Computed values

Task: estimate the HSE06 result for Ba2ZnH6 (P-3m1).
Answer: calculated electronic band gap 2.50 eV

Experiment gives Ga2S3 (monoclinic, Cc) a band gap of 3.05 eV (single crystal, 300 K, thermoreflectance).
Task: estimate the DD-r²SCANH with spin-orbit coupling result for rhombohedral Ga2S3 (R-3m, No. 166).
Answer: calculated electronic band gap 1.14 eV